Q: What does PBEsol give for AlBa₃GeSn₂ (#44) (uniaxial strain ∥ [100]: -4.5%, transverse dimensions constant)?
A: The D(E) averaged from about 0.2 eV below to about 0.2 eV above EF is 0.521 states/eV per atom, the E(ε) − E(0) is 16.31 meV atom⁻¹ and the axial stress under uniaxial loading (tensile positive) is -3.610 GPa.

Q: What does HSE06+D3 give for HfTeHI (R3m) (+6.75% shear strain between [1-100] and [0001]) (remark: doubtful)?
A: The conduction-band effective mass is 0.48 m₀.

Task: estimate the HSE06+D3 result for Br₄C₄S₃ (#2) ((010) biaxial strain, ε = +0.75%).
Answer: calculated Eg^dir 2.789 eV

Task: estimate the DD-r2SCANH result for B2 barium monosulfide (at a pressure of 6 GPa).
Answer: calculated Eg 2.59 eV
In the lab, BaS (Fm-3m) at ambient pressure shows a band gap of 3.78 eV.

Task: estimate the PET-OMat-S (machine-learned potential) result for Pb₄Se₂SnTe₃ (#107).
Answer: formation energy -0.43 eV/atom

Q: What does r2SCAN+D3(BJ) give for elemental bromine (#64)?
A: The mean atomic volume is 31.1 Å^3/atom.
Experimentally, it has a volume of 32.99 Å³/atom (170 K, diffraction).

Task: estimate the HSE06 result for O₅SW₂ (#99) (strained +2.4% in shear between [001] and [110]).
Answer: avg. NN distance rNN 1.867 Å, min. O–1NN distance 1.694 Å and d_max from O to its first coordination shell 1.896 Å

Q: What does MS0 give for S₄Se₆V₅ (#156)?
A: The D(E) averaged from about 0.4 eV below to about 0.4 eV above EF is 0.605 states/eV per atom.

Task: estimate the PBEsol result for Ag₂Ba (#191).
Answer: B0 39 GPa

Task: estimate the PET-OMAD-S (machine-learned potential) result for AlN₄Sc₃ (#10).
Answer: ΔE relative to the P21/m configuration 24.24 meV atom⁻¹

Q: What does HSE06 give for rock-salt calcium monosulfide?
A: The calculated Eg is 3.43 eV.
Experiment gives it a band gap of 4.5 eV.

Q: What does HISS give for Ni₂PtRu₆ (#164) (at a pressure of 3 GPa)?
A: The mean atomic volume is 12.7 Å^3/atom.